DFT results

4H-Si, +1% (11-20) biaxial strain / PBE0 / calculated smallest direct gap: 2.634 eV; vs experiment: unstrained Si (phase not stated): smallest direct gap 3.4 eV (4 K)
cubic YOF [F-43m] / SevenNet-l3i5 (machine-learned potential) / formation energy: -3.80 eV/atom; vs experiment: YOF (R-3m): formation enthalpy -1235 kJ/mol, or -4.266 eV/atom (powder, 298 K, oxide melt drop solution calorimetry)